Calculated properties

- Ca1 Cd1 O1 S1 [P6_3mc], uniaxially strained by +1.5% along [0001], zero transverse strain: r²SCAN m_h* (harmonic average over directions) 0.563 m0
- fluorite-type lanthanum dihydride: HSEsol theoretical energy band gap 0.0 eV [experimental value: band gap 0 eV (metallic, no gap)]
- D019 Fe3Ga: r²SCAN DOS spin polarization near E_F -31.95 %, largest atomic spin magnetic moment 2.509 μ_B [experimental value: Fe3Ga (Fm-3m): ordered moment 1.5 μB (for Fe, 298 K, site A)]
- As2 Ce1 Co1 [P4/nmm]: PET-OMat-S (machine-learned potential) elastic stiffness coefficient c44 63.21 GPa, Poisson's ratio ν_H in the Hill approximation 0.241, polycrystalline longitudinal sound velocity 4.547 km/s, transverse elastic wave velocity in the polycrystal 2.655 km/s, Debye temperature from elastic constants 328.4 K
- Ag2In2S3Te [C2]: GGA-PBEsol formation energy per atom -0.4 eV per atom
- yttrium orthosilicate [Pnma]: HSE absorption edge at α = 10 μm⁻¹ 6.871 eV, optical reflectivity at a wavelength of 589 nm 7.061 %, refractive index n (λ = 589 nm) 1.724, imaginary part of the refractive index at 589 nm 0.000, refractive index n (λ = 193 nm) 2.066, imaginary part of the refractive index at 193 nm 0.024 [experimental value: Y2SiO5 (C2/c): refractive index 1.8 (at 420 nm, at emission peak wavelength)]
- Hf1 Ni1 Pb1 [Pnma]: PET-OMat-S (machine-learned potential) Hill shear modulus 28.51 GPa, modulus of elasticity (Hill average) 76.01 GPa, Poisson's ratio ν_H in the Hill approximation 0.333, polycrystalline longitudinal sound velocity 2.998 km/s, transverse elastic wave velocity in the polycrystal 1.500 km/s, Debye temperature from elastic constants 186.4 K
- Ge1 Mo1 [Pnma]: PBEsol+DMFT largest screened d-shell local moment in the paramagnetic phase 0.090 μ_B, largest equal-time local magnetic moment of any d shell 1.779 μ_B, quasiparticle mass enhancement 1/Z 1.135
- C16H2Br2F10N4 [P-1], under 6 GPa pressure: GW (G₀W₀@HSE06) theoretical energy band gap 3.8 eV
- Cr1 Mo4 Ni1 [P3m1], at the lattice parameters of WMo4Ni: r²SCAN (remark: doubtful: the run may have ended in a false, metastable or unconverged electronic or spin state) net spin moment 0.0 μ_B/atom
- lutetium dicarbide [C2/c]: GGA-PBEsol density 8.853 g/cm³, average nearest-neighbor distance ⟨d_NN⟩ 1.633 Å, unit-cell edge length a 6.005 Å, lattice parameter b 3.932 Å, unit-cell parameter c 6.522 Å, lattice parameter β (conventional cell) 104.2 deg [experimental value: LuC2 (I4/mmm): density 8.728 g/cm³ (X-ray)]
- Au4 In3 Y2 [P-3m1]: GGA-PBEsol average volume per atom 21 A^3/atom
- Ba2 Bi1 F1 O3 [P4/nmm]: GGA-PBEsol formation energy per atom -2.3 eV per atom
- Ta2MoO8 [Cmmm]: PET-OMAD-S (machine-learned potential) min. optical phonon freq. at Γ (imag. as negative) -353.1 1/cm
- Nb1 W8 [I4/mmm]: MACE-MPA-0 (machine-learned potential) elastic stiffness coefficient c44 128.5 GPa, Poisson's ratio ν_H in the Hill approximation 0.320, polycrystalline longitudinal sound velocity 5.530 km/s, transverse elastic wave velocity in the polycrystal 2.848 km/s, Debye temperature from elastic constants 374.8 K
- H4MnSb3NS6 [R3], on the lattice of H4MnAs3NS6: GGA-PBEsol net spin moment 0.3 μ_B/atom
- Co4 Ni5 Pt1 [C2/m]: SevenNet-0 (machine-learned potential) (remark: without LO-TO splitting) top zone-centre optical mode 266 1/cm
- Co1 Pt7 [Fm-3m], under biaxial strain of -1% in the (001) plane: SevenNet-0 (machine-learned potential) strain energy E_s 1.391 meV per atom, average in-plane normal stress (+ tensile, − compressive) -1.502 GPa
- Co1 Ni2 Ru5 [I4/mmm], under 8 GPa pressure: GGA-PBEsol density of states within about 0.2 eV of the Fermi energy 1.114 states/eV per atom, DOS spin polarization near E_F -4.32 %, largest atomic spin magnetic moment 1.201 μ_B
- H3 Li1 O2 [C2/m], under biaxial strain of +0.75% in the (001) plane: DFT-LDA average volume per atom 7 A^3/atom [experimental value: unstrained H3 Li1 O2 (C2/m): volume 7.59 Å³/atom (diffraction)]
- Li2MgY3S6 [C2/m], +0.75% shear strain between [001] and [010]: r²SCAN average nearest-neighbor distance ⟨d_NN⟩ 2.672 Å, shortest S nearest-neighbour distance 2.637 Å, longest center-to-vertex distance in the S coordination polyhedron 2.771 Å
- Au6 La2 Tl1 [P-3m1]: optB88-vdW average volume per atom 23 A^3/atom
- B2 Hf1 O6 Pb1 [R-3]: GGA-PBEsol Debye temperature from elastic constants 384.1 K
- Ru4SiGe [Pmc21]: HSEsol density of states within about 0.4 eV of the Fermi energy 0.520 states/eV per atom